First-principles data

Task: estimate the PBEsol result for KMgSb (space group P4/nmm).
Answer: electron effective mass m* 0.28 m_0

Q: What does PBE give for mixed-valence perovskite AuCsI3 (biaxial ε_∥ = +1.2%, (100) plane)?
A: The V/N is 45.5 A^3/atom.
Experimentally, unstrained AuCsI3 (I4/mmm) has a volume of 41.49 Å³/atom (297 K, diffraction).

Q: What does WC give for NaBiF2I2 (space group P4mm)?
A: The calculated E_g is 1.37 eV.

Task: estimate the PBEsol result for ClCu3S3Te (space group R3m) ((0001) plane strained biaxially by +3%, remaining dimensions unchanged).
Answer: strain energy 13.59 meV atom⁻¹ and average in-plane stress (tensile positive) 3.707 GPa

Task: estimate the r2SCAN+rVV10 result for GeSiSn2 (space group P-4m2).
Answer: modulus of rigidity (Hill average) 39.17 GPa, VRH-averaged elastic modulus E 97.16 GPa, single-crystal elastic constant C11 121.1 GPa, single-crystal elastic constant C12 22.45 GPa and single-crystal elastic constant C13 43.65 GPa

Task: estimate the PBE+U result for Li2VF5 (lithium vanadium fluoride) (space group C2/c).
Answer: V/N 11.1 A^3/atom

Task: estimate the PBE+SOC result for intermetallic PbGa (space group I-4m2).
Answer: N(E) within ~0.2 eV of E_F 0.495 states/eV per atom and mean Fermi velocity ⟨v_F⟩ 10.56 10⁵ m/s

Q: What does PBE give for Na2OSb2Ti2 (space group I4/mmm) (biaxial ε_∥ = -2.4%, (001) plane)?
A: The N(E) within ~0.2 eV of E_F is 0.517 states/eV per atom, the near-E_F spin polarization is -11.08 %, the largest local spin magnetic moment μ_spin is 0.079 μ_B, the strain energy is 11.39 meV atom⁻¹ and the average in-plane stress (tensile positive) is -3.654 GPa.

Q: What does PBEsol give for a nanosheet of VMoSe4 (vanadium molybdenum selenide)?
A: The net magnetization is 0.01 μB per atom.

Q: What does PBE give for a nanosheet of MoS3 (molybdenum sulfide)?
A: The calculated E_g is 1.17 eV.

Task: estimate the r2SCAN result for Ga2AlN3 (gallium aluminum nitride) (space group Imm2) (uniaxial strain ∥ [010]: +2%).
Answer: low-frequency dielectric constant 9.3

Q: What does MACE-MPA-0+D3(BJ) (machine-learned potential) give for beta-cristobalite O2Si (space group I-42d)?
A: The E_form is -2.99 eV per atom.
In the lab, O2Si (alpha quartz, P3121) shows a formation enthalpy of -910.7 kJ/mol (single crystal, 298.15 K).

Task: estimate the LAK result for HfZr2TiO8 (hafnium zirconium titanium oxide) (space group C222) (biaxial ε_∥ = +1%, (001) plane).
Answer: calculated E_g 3.56 eV

Q: What does PBE+D3(BJ) give for 3R-MoSe2 (biaxial ε_∥ = +2%, (0001) plane) (remark: without LO-TO splitting)?
A: The maximum zone-center phonon frequency (no LO-TO splitting) is 340 cm⁻¹.
In the lab, MoSe2 (2H, P63/mmc) shows a highest zone-centre phonon of 353 cm⁻¹ (few layers, film, 2 layers, 300 K, confocal Raman).

Task: estimate the SevenNet-l3i5 (machine-learned potential) result for Bi2InGaO6 (bismuth indium gallium oxide) (space group P-3m1).
Answer: single-crystal elastic constant C11 51.88 GPa, single-crystal elastic constant C12 197.2 GPa, single-crystal elastic constant C13 78.77 GPa, single-crystal elastic constant C33 184.1 GPa and single-crystal elastic constant C44 -23.07 GPa

Q: What does MACE-MPA-0+D3(BJ) (machine-learned potential) give for Cu2InAlO4 (space group P-3m1) (+2.4% uniaxial strain along [1-100])?
A: The lowest q = 0 optical phonon frequency ν_opt (minus sign if imaginary) is 44.72 cm⁻¹.

Q: What does PBEsol give for HfMn6Sn6 (space group P6/mmm) (-1.5% uniaxial strain along [0001])?
A: The calculated E_g is 0.00 eV.

Q: What does r2SCAN give for YNiBi (space group F-43m) (on the lattice of YPtBi)?
A: The largest local spin magnetic moment μ_spin is 0.000 μ_B.

Task: estimate the PBEsol result for SrAl2PbO6 (strontium aluminum lead oxide) (space group R32).
Answer: V/N 10.6 A^3/atom

Q: What does MS2 give for K4CdP2 (potassium cadmium phosphide) (space group R-3m) (+1.6% [11-20] uniaxial strain, lateral dimensions fixed)?
A: The calculated E_g is 1.13 eV.

Q: What does MACE-MPA-0 (machine-learned potential) give for intermetallic Re2CuAl (space group Pmmm)?
A: The V/N is 14.1 A^3/atom.

Q: What does PET-MAD-S 1.6+D3(BJ) (machine-learned potential) give for Bi4S3Te3 (space group C2/m)?
A: The modulus of rigidity (Hill average) is 16.26 GPa, the VRH-averaged elastic modulus E is 41.20 GPa and the isotropic Poisson ratio (VRH) is 0.267.

Q: What does GFN1-xTB (tight binding) give for C3Ge2 (space group R3m) (biaxial ε_∥ = -2%, (0001) plane)?
A: The calculated E_g is 0.00 eV.

Q: What does PBEsol give for GaAlN2 (gallium aluminum nitride) (space group R3m) (+1.5% [11-20] uniaxial strain, lateral dimensions fixed)?
A: The low-frequency dielectric constant is 9.5.